DFT results

Compound, Space group, Case, Theory, Remark, Calculated VBM–CBM gap [eV], measured
MgCdZn2O4 (100), I-4m2, 4.4 Å thick film, r²SCAN, -, 1.1, -
BeGeSb2 (110), I-42d, 4.1 Å thick film, HSE, -, 1.0, -
Cr2Pd6Ni (010), Fmmm, 11.1 Å thick film, HSE, not the ground state, 0.0, -
PtSe2, R-3m, "sheet, 1 layer", HSE06+D3, -, 2.0, "PtSe2 (1T, P-3m1): band gap 1.79 eV (monolayer, scanning tunneling spectroscopy)"
CaAu3Sn3, P21/m, "(110) surface, 8.0 Å film", HSE03, -, 0.0, -
Co2Pt, -, "(001)-oriented slab, around 11 angstroms thick, outermost cobalt swapped out for iron", r²SCAN, -, 0.0, -
Sc3Rh2In3 (10-10), P-62m, 12.8 Å thick film, HSE, -, 0.0, -
Cu2Bi2O2SSe, P4mm, "atomically thin sheet, 3-layer stack", SOGGA, -, 0.0, "bulk BiCuOS0.5Se0.5 (alloy, P4/nmm): band gap 0.89 eV (infrared diffuse reflectance)"
MgTaRh2, P4/mmm, -, GGA-PBEsol, -, 0.0, -
In8N2As4BiSb, Cm, -, BEEF-vdW, -, 0.0, -
La3Cr2N6 (101), I4/mmm, 11.2 Å thick film, HISS, -, 0.0, -
tetragonal SiS2, -, -, DD-RSH-CAM, -, 4.9, -
GeSi5 (001), P2/c, "4.1 Å slab, dangling bonds saturated with H", sX-LDA, -, 3.1, -
IrSnSe4, C2/m, "atomically thin sheet, 2-layer stack", optB86b-vdW, -, 0.0, -
Li8Pb3 (110), C2/m, 8.1 Å thick film, HISS, -, 0.0, -
TaNbCo (110), Fmmm, 4.3 Å thick film, HSE, -, 0.0, -
α-Ti, P63/mmc, -, HSE, -, 0.0, "band gap 0 eV (a metal, no gap)"
LiTiTe2, P-3m1, "(11-20) surface, 9.7 Å film", PBEsol+DMFT, -, 0.0, -
HfZr2PtAuNiAl3, Imm2, -, HSEsol, -, 0.0, -
NbNiSi2 (100), P4/nmm, 3.5 Å thick film, HISS, -, 0.0, -
K2Rb3AuO2Te, Pmm2, -, OFR2, -, 1.2, -
Y2ZrZn3, P-3m1, "(10-10) surface, 16.8 Å film", r²SCAN, -, 0.0, -
Ba2PdPH (100), P2_1/m, 13.0 Å thick film, N12-SX, -, 0.5, -
AgZn2TlS4, I-42m, -, PBE0, -, 2.1, -
Nb4Ru5Ir (100), P-1, 8.9 Å thick film, HSE, -, 0.0, -
MnCo2Ga3 (110), P4/mmm, 7.8 Å thick film, HSE, -, 0.0, -
MgTiN2, Pnma, -, optB88-vdW, -, 0.6, -
Pt4Ag, I4/m, "(100) surface, 9.4 Å film", HISS+SOC, -, 0.0, -
Y2NBi, -, "(100)-oriented slab, roughly 11 angstroms thick, using the ordered phase's crystallographic axes, outermost yttrium atoms replaced by lutetium", r²SCAN, -, 0.0, -
InSnI3 (0001), R-3, 7.8 Å thick film, GGA-PBEsol, -, 1.7, -
TaIrZn2 (100), I-4m2, 10.4 Å thick film, vdW-DF-C09, -, 0.0, -
MgLaPd2 (11-20), R-3m, 9.0 Å thick film, HSE, -, 0.0, -